compound  symmetry  case  functional  remark  result  experimental value
chalcopyrite LiInTe₂  -  gap: G0W0, wavelength: 589, thickness: 500  r2SCAN+rVV10 with independent particles and G0W0's gap, where absorption reaches 1 per μm  -  photon energy at which absorption reaches 1 per μm 2.81 eV  -
La₆Al₁₄Sn₁₈Ge₂Sb₁₉  P3̄m1  -  r2SCAN meta-GGA  -  formation energy -0.39 eV per atom  -
ilmenite-type ZnSiO3  R-3  -  r2SCAN meta-GGA  without LO-TO splitting  highest zone-center phonon frequency 794 cm⁻¹  -
NiSi₂  Fm3̄m  -  r2SCAN meta-GGA  -  phonon-limited resistivity at 300 K along the best direction in r2SCAN 11.69 μΩ cm; ratio of the highest to the lowest resistivity by direction in r2SCAN 1.00; phonon-limited resistivity at 77 K by Ziman's formula in r2SCAN 1.43 μΩ cm; rise of the phonon-limited resistivity with temperature at 300 K in r2SCAN 0.391 % per K; Drude lifetime of the electrons at 300 K in r2SCAN 14.6 fs; plasma energy in r2SCAN 5.36 eV  plasma energy 4.6 eV
Cu₃GeTa₂NbO₁₁  C222₁  -  Boltzmann equation in the hybrid HSE06  -  share of the lattice thermal conductivity that is tunnelling between modes in HSE06 at 300 K 37 %; mean width of the phonons, as a share of their frequency, in HSE06 at 300 K 5.6 %; mean lattice thermal conductivity at 300 K by the Boltzmann equation in HSE06 2.09 W/(m K)  -
ordered AgIn₀.₅Ga₀.₅TeSe  C2  temperature: 300  r2SCAN meta-GGA  -  lattice thermal conductivity in its best direction at 300 K by the Boltzmann equation in r2SCAN 0.76 W/(m K); mean lattice thermal conductivity with one isotope of each element at 300 K by the Boltzmann equation in r2SCAN 0.70 W/(m K); share of the heat-carrying phonons' scattering that is by four-phonon collisions at 300 K by the Boltzmann equation in r2SCAN 29.6 %; free path beyond which half of the heat is carried at 300 K by the Boltzmann equation in r2SCAN 17.9 nm; lattice thermal conductivity along a at 300 K by the Boltzmann equation in r2SCAN 0.72 W/(m K); lattice thermal conductivity along b at 300 K by the Boltzmann equation in r2SCAN 0.63 W/(m K)  -
Sc4Ga4Ti7GeNb4Sb4O48  Cm  -  r2SCAN meta-GGA  -  bulk modulus 199 GPa  -
Mo₂Pt  Cmcm  (112) surface plane  r2SCAN meta-GGA  -  surface energy 2.45 J/m²  -
Na₄NbO₄  I4̄2m  -  r2SCAN meta-GGA  -  formation energy -1.94 eV per atom  -
LiZnNbO₄  Imma  -  r2SCANh, of the electrons alone, at long wavelengths  -  birefringence 0.237; refractive index 2.046  -
HfSnS4  P-3m1  carriers: electrons, per-atom: 0.05  r2SCAN meta-GGA  -  superconducting temperature with 0.05 electrons per atom in r2SCAN 0.0 K; superconducting temperature by anisotropic theory with 0.05 electrons per atom in r2SCAN 0.1 K; electron-phonon coupling λ with 0.05 electrons per atom in r2SCAN 0.29; logarithmic mean energy of the phonons that couple with 0.05 electrons per atom in r2SCAN 20.6 meV  -
YScO₂(O₂)  Cm  -  r2SCAN+rVV10  -  density 4.71 g/cm³; energy above competing phases 65 meV/atom; cohesive energy 6.53 eV/atom  -
PbRe₂O₆  R3̄m  -  r2SCAN+rVV10  -  density 9.70 g/cm³; energy above competing phases 10 meV/atom; cohesive energy 5.68 eV/atom; states at Fermi level 0.25 per eV per atom  -
Pb₄O₇  Fd3̄m  -  r2SCAN meta-GGA  -  net magnetic moment 0.00 μB per atom  -
Al₂HfTi₅N₉H₂  P3m1  -  r2SCAN meta-GGA  -  density 5.35 g/cm³; energy above competing phases 58 meV/atom; cohesive energy 6.05 eV/atom; states at Fermi level 0.24 per eV per atom  -
CuGaF₄  P2₁/c  -  r2SCAN+D4  -  calculated band gap 1.38 eV  -